Computed values

At the PET-OMat-S (machine-learned potential) level, Hf₆Ga₂N [No. 225] shows a formation energy of -0.58 eV per atom.

According to DFT-r2SCAN, Au8Ag3Al2 [Cmmm] has a lattice constant a of 7.501 Å, a lattice constant b of 15.19 Å, a lattice constant c of 4.212 Å, a density of 13.52 g/cm³, a mean distance to the nearest neighbour of 2.653 Å and a shortest distance between two atoms of 2.577 Å.

At the DFT-PBEsol level, a neutral interstitial O atom (Oᵢ) in Fe₃Co [No. 139] (32-atom cell) shows a density of states within about 0.4 eV of the Fermi level of 0.835 states/eV per atom, a spin polarisation near the Fermi level of -0.93 %, a net spin moment of the cell of 70.31 μB and a largest spin moment on one atom of 2.666 μB.

At the r2SCAN+rVV10 level, Cl substituting for S (site 4 of 4) in MgZn2S2Se [P3m1] (1 in 16) (remark: doubtful) shows a net spin moment of the cell of 0.243 μB and a largest spin moment on one atom of 0.010 μB.

At the DFT-PBEsol level, Cu8Li5Zn [C2/m] shows a formation energy of -0.03 eV per atom.

According to PET-OMat-S (machine-learned potential), Ga replacing Ge (GaGe) (site 1 of 3) in Sr₄SiGe₃ [No. 25] (1 in 12) has a substitution energy of 0.34 eV.

According to r2SCAN+SOC, S substituting for P in La2Pd5P2 [P4/mmm] (1 in 8) has a density of states within about 0.4 eV of the Fermi level of 0.316 states/eV per atom.

According to DFT (LDA), Ti₇RhAl₄C₄ [No. 164] (middle pair) (remark: doubtful: it includes the strain energy of another functional's geometry) has an interaction energy of the pair (negative for attraction) of -0.214 eV.

According to DFT-r2SCAN, Ni substituting for Mn in Mg3MnO4 [Cmmm] (1 in 8) has a lattice constant a of 6.035 Å, a lattice constant b of 8.521 Å, a lattice constant c of 3.002 Å, a mean distance from the doped site to its 6 nearest neighbours of 2.124 Å and a change in volume per atom of -0.619 %.

According to DFT-PBEsol, Sc₂AgGa [No. 225] has a density of states within about 0.4 eV of the Fermi level of 0.829 states/eV per atom.

According to sX-LDA, the FrAuSe(100) surface [No. 63] (14.6 Å film) has an ionization energy of 4.70 eV.

At the MACE-MPA-0+D3(BJ) (machine-learned potential) level, ScBiSb₂Se₆ [No. 8] (remark: without LO-TO splitting) shows a highest zone-center phonon of 239 cm⁻¹.

According to HSE12, Au substituting for Ag in HfZrAg [P4/nmm] (1 in 8) has a density of states within about 0.4 eV of the Fermi level of 0.664 states/eV per atom.

According to DFT-r2SCAN, the (11-20) surface of Cd2ZnS2Te [P3m1] (10.4 Å film) has a mean distance to the nearest neighbour of 2.473 Å, a distance between the film's outermost nuclei of 9.607 Å and a shortest distance between two atoms of 2.303 Å.

According to optPBE-vdW, a neutral Ti vacancy defect (VTi) (7-fold site) in Ti₅Sn₄ [No. 193] (36-atom cell, Ti-rich) (remark: doubtful: it includes the strain energy of another functional's geometry) has a formation energy of 1.10 eV.

At the r2SCAN+rVV10 level, the CaIrNiP₂(100) surface [No. 119] (7.9 Å film) shows a work function of 4.00 eV.

According to DFT-r2SCAN, the Ca₃W₂N₆(101) surface [No. 139] (11.4 Å film) has a mean distance to the nearest neighbour of 2.019 Å, a distance between the film's outermost nuclei of 11.41 Å and a shortest distance between two atoms of 1.790 Å.

According to DFT-PBEsol, RbNa2TaSe4 [I-42m] has an electron effective mass of 0.96 electron masses.

At the DFT-HSE06 level, Ba replacing Sr (BaSr) in SrScAs [No. 139] (1 in 10) shows a density of states within about 0.4 eV of the Fermi level of 0.781 states/eV per atom.

At the DFT-PBEsol level, PuRuB4 [Cmmm] (remark: not the ground state) shows a volume of 9.9 Å³ per atom.

At the DFT-HSE06 level, Co replacing Li (CoLi) in LiCaGaN₂ [No. 14] (12.5% Co) shows a calculated widest gap near the Fermi level of 2.007 eV, a calculated gap between filled and empty levels of 2.007 eV, a net spin moment of the cell of 2 μB and a largest spin moment on one atom of 1.821 μB.

According to DFT-HSE06, the HfZr₂MoC₄(010) surface [No. 12] (8.1 Å film) has a density of states within about 0.2 eV of the Fermi level of 0.253 states/eV per atom.

At the DFT-PBEsol level, the Ca₂Ir₂Ga(100) surface [No. 71] (4.0 Å film) shows a density of states within about 0.2 eV of the Fermi level of 0.844 states/eV per atom.

According to DFT (LDA), CuTi₂O₅ [No. 15] has a largest spin moment on one atom of 0.548 μB.

At the DFT-PBEsol level, Ge replacing C (GeC) (site 5 of 6) in HfTa₂Nb₃C₆ [No. 156] (1 in 24) shows a density of states within about 0.4 eV of the Fermi level of 0.316 states/eV per atom.

At the DFT-HSE06 level, a sheet of MgVI₄ shows a calculated widest gap near the Fermi level of 3.538 eV, a calculated gap between filled and empty levels of 3.538 eV and a largest spin moment on one atom of 2.823 μB.

At the DFT-HSE06 level, the (11-20) surface of Ca2LuSbO6 [R-3] (5.7 Å film) shows a calculated smallest direct gap of 3.772 eV.

At the r2SCAN+D3(BJ) level, a sheet of WReS₃Se [No. 8] (3 layers) shows a cleavage energy of 0.49 J/m².

Experiment gives InAs (wurtzite, P63mc) a band gap of 0.48 eV (nanostructure, 10 K, polarized photocurrent spectroscopy). At the HSE12s level, 2H-InAs shows a calculated band gap of 0.51 eV.

According to PET-OMAD-S (machine-learned potential), SrPtAl₂Si [No. 107] (remark: without LO-TO splitting) has a highest zone-center phonon of 335 cm⁻¹.

According to DFT-HSE06, Mg₅Zn [No. 155] (remark: doubtful: it includes the strain energy of another functional's geometry) has a formation energy of 0.00 eV per atom.

According to DFT-r2SCAN, LaCoNiGa₅ [No. 44] has a transverse speed of sound in a polycrystal of 2.698 km/s and an elastic Debye temperature of 348.8 K.